{"formula": "Ge3Nb4Ta", "sg": "I4/mcm, no. 140", "xc": "r2SCAN meta-GGA", "volume [Å³/atom]": 16.7}
{"formula": "MgTe4Y2", "sg": "Fd-3m, no. 227", "xc": "r2SCAN+rVV10", "volume [Å³/atom]": 34.7}
{"formula": "N4WZn3", "sg": "Pmn21, no. 31", "xc": "r2SCAN meta-GGA", "volume [Å³/atom]": 12.2}
{"formula": "Ga3Zr", "sg": "I4/mmm, no. 139", "expt.": "volume 17.21 Å³/atom (diffraction)", "xc": "r2SCAN meta-GGA", "volume [Å³/atom]": 17.2}
{"formula": "Cu3K3P2", "sg": "R-3m, no. 166", "expt.": "volume 23.53 Å³/atom (diffraction)", "xc": "r2SCAN meta-GGA", "volume [Å³/atom]": 23.1}
{"formula": "AsCrNi", "sg": "P-62m, no. 189", "expt.": "volume 13.09 Å³/atom (diffraction)", "xc": "r2SCAN meta-GGA", "volume [Å³/atom]": 13.5}
{"formula": "AlAsSZn", "sg": "Pca21, no. 29", "xc": "r2SCANh", "volume [Å³/atom]": 21.1}
{"formula": "double perovskite AlNbO6Sr2", "xc": "r2SCAN meta-GGA", "volume [Å³/atom]": 11.8}
{"formula": "GaNiZn", "sg": "P63/mmc, no. 194", "xc": "r2SCAN meta-GGA", "volume [Å³/atom]": 12.7}
{"formula": "Ag12Al5Sr2", "sg": "R-3m, no. 166", "xc": "r2SCAN meta-GGA", "volume [Å³/atom]": 19.2}
{"formula": "AlNb3", "sg": "P63/mmc, no. 194", "xc": "r2SCAN meta-GGA", "volume [Å³/atom]": 17.6}
{"formula": "GaSnSr", "sg": "P63/mmc, no. 194", "expt.": "volume 27.91 Å³/atom (diffraction)", "xc": "r2SCAN meta-GGA", "volume [Å³/atom]": 28.4}
{"formula": "RhSm4Tl", "sg": "F-43m, no. 216", "xc": "r2SCAN meta-GGA", "volume [Å³/atom]": 28.0}
{"formula": "chalcopyrite As2GeMg", "xc": "r2SCAN meta-GGA", "volume [Å³/atom]": 24.7}
{"formula": "As3Bi4S", "sg": "Pm, no. 6", "xc": "DFT (PBEsol)", "volume [Å³/atom]": 26.2}
{"formula": "Ag4Se2Te", "sg": "P1, no. 1", "xc": "r2SCAN meta-GGA", "volume [Å³/atom]": 23.4}